Hf$_2$SiGeO$_8$ (Imm2)
functional: LDA
remark: doubtful: it includes the strain energy of another functional's geometry
ΔH$_f$: -3.15 eV per atom

Ge$_9$Si (I$\bar{4}$m2)
functional: LDA
remark: doubtful: the gap is so narrow that the bands may be inverted
hole eff. mass (directional harmonic avg.): 0.049 m0

AlB$_5$As$_6$ (P$\bar{6}$2m)
functional: PBE+D3
CBM effective mass: 0.32 m0

Mn3NiGe2O8 (Imma)
functional: PBE+U
V/N: 11.5 A^3/atom

MnFePtNi (Pmmm), applied [100]–[010] shear of +4.5%
functional: LDA
DOS within ~0.4 eV of E$_F$: 1.132 states/eV per atom
maximum spin magnetic moment on a single atom: 2.674 Bohr magnetons
strain energy per atom: 12.69 meV/atom
shear stress: 7.723 GPa

MnCoGe (P6$_3$/mmc)
functional: LDA
V/N: 11.4 A^3/atom

PtPb (P6$_3$/mmc)
functional: r2SCAN
V/N: 22.4 A^3/atom
expt.: volume = 21.49 Å³/atom (diffraction)

ScYAl2O6 (I-42m)
functional: LAK
remark: doubtful: it includes the strain energy of another functional's geometry
ΔH$_f$: -3.49 eV per atom

PdGe (P2$_1$3)
functional: PBE
V/N: 16.2 A^3/atom
expt.: PdGe (Pnma): volume = 15.75 Å³/atom (diffraction)

AuIn2Sn2 (I4mm)
functional: PET-OMAD-S (machine-learned potential)
remark: without LO-TO splitting
top zone-centre optical mode: 116 1/cm

NaBiTe$_2$ (P3m1)
functional: PBE
ΔH$_f$: -0.41 eV per atom

Sn$_2$SSe$_2$Te (P3m1)
functional: PBE+D3(BJ)
density: 5.993 g/cc
⟨d$_{NN}$⟩: 2.772 Å
unit cell dimension a: 3.819 Å
cell parameter along the c axis: 12.18 Å
average distance from the Sn site to its 6 nearest neighbors: 2.905 Å

Ga$_2$AlBN$_4$ (Pm)
functional: PBE
remark: doubtful: it includes the strain energy of another functional's geometry
ΔH$_f$: -0.60 eV per atom

InGaNSb (P3m1), (0001) biaxial strain, ε = -1%
functional: r2SCAN
DOS within ~0.2 eV of E$_F$: 0.199 states/eV per atom

RbO (Fm-3m)
functional: r2SCAN
V/N: 22.8 A^3/atom

SnPtSe$_4$, 2D slab
functional: PET-MAD-S 1.6+D3(BJ) (machine-learned potential)
average in-plane Young's modulus of the sheet: 65.85 N/m

InSe, 2D slab, -0.8% in-plane uniaxial strain perpendicular to the shortest lattice vector
functional: HSE06@PBE
electron affinity (EA): 4.31 eV

CrMn$_2$ScN (P4/mmm)
functional: LDA
density: 6.687 g/cc
⟨d$_{NN}$⟩: 2.046 Å
unit cell dimension a: 3.802 Å
cell parameter along the c axis: 7.588 Å
average distance from the Sc site to its 12 nearest neighbors: 2.687 Å

BiSbS3 (Cm)
functional: HSE06
calculated direct gap E$_g$,dir: 1.175 eV

BaHfTi$_2$O$_7$ (Imma), P = 12 GPa
functional: PBEsol
V/N: 11.4 A^3/atom

PdNi$_3$ (C2/m)
functional: MACE-MPA-0 (machine-learned potential)
G$_H$: 80.37 GPa
Young's modulus E in the Hill approximation: 212.0 GPa
ν (Hill average): 0.319
longitudinal sound speed in the polycrystalline material: 5.586 km s⁻¹
isotropic aggregate V$_S$: 2.882 km s⁻¹
Debye temperature derived from elastic moduli: 418.2 K

Mn$_6$InGaC$_2$ (P4/mmm), (001) biaxial strain, ε = +1.5%
functional: PBE
ε$_⊥$ (normal to the (001) plane): -1.163 %

K$_2$TaBiO$_6$ (P4/mmm)
functional: PET-OMat-S (machine-learned potential)
G$_H$: 90.67 GPa
Young's modulus E in the Hill approximation: 215.7 GPa

YAlO$_3$ (I4/mcm)
functional: r2SCAN
total energy with respect to the R$\bar{3}$c structure: 18.67 meV/atom

MgCdTe$_2$ (P$\bar{4}$m2)
functional: PBE
V/N: 35.3 A^3/atom

B2 NiMn (Pm$\bar{3}$m)
functional: MEAM (force field)
V/N: 11.7 A^3/atom
expt.: volume = 13.23 Å³/atom (diffraction)

CoAl$_7$ (P2/m)
functional: PBE
DOS within ~0.2 eV of E$_F$: 0.469 states/eV per atom

ScIn$_3$N$_4$ (Cm)
functional: PET-OMat-S+D3(BJ) (machine-learned potential)
V/N: 15.4 A^3/atom

ZrSe$_2$ (Fm$\bar{3}$m)
functional: PBEsol
density: 6.018 g/cc
⟨d$_{NN}$⟩: 2.816 Å
unit cell dimension a: 6.503 Å
shortest distance between zirconium and a neighbouring atom: 2.816 Å
expt.: ZrSe2 (P-3m1): density = 5.47 g/cm³

ScNiSb (F$\bar{4}$3m), lattice parameters set to LuNiSb values
functional: PET-OMat-S (machine-learned potential)
longitudinal sound speed in the polycrystalline material: 4.942 km s⁻¹
isotropic aggregate V$_S$: 3.021 km s⁻¹
Debye temperature derived from elastic moduli: 363.4 K

Ca$_2$AlTaO$_6$ (I4/m), under uniaxial strain of -3% in the [100] direction
functional: SevenNet-l3i5 (machine-learned potential)
V/N: 11.3 A^3/atom

corundum-type Ti2O3 (R-3c), +1% biaxial strain in the (10-10) plane
functional: PBEsol
cell parameter along the c axis: 14.02 Å
density: 4.637 g/cc
⟨d$_{NN}$⟩: 2.004 Å
minimum first-shell distance around Ti: 2.003 Å
maximum first-shell bond length around titanium: 2.065 Å
ε$_⊥$ (normal to the (10$\bar{1}$0) plane): -1.001 %
expt.: unstrained Ti2O3 (corundum, R-3c): c = 13.61 Å (300 K, diffraction); unstrained Ti2O3 (hexagonal, R-3c): density = 4.6 g/cm³ (theoretical density)